AlO$_{6}$ScY$_{2}$ (space group Cm)
functional: PBE
mean distance from the Y site to its 4 nearest neighbours: 2.247 Å

BrKO$_{3}$ (space group R3m), under +3% shear between [0001] and [11$\bar{2}$0]
functional: PBEsol
static permittivity: 6.9
experimental value: unstrained BrKO3 (R3m): static permittivity 7.3 (295 K, dielectric measurement at 2 MHz)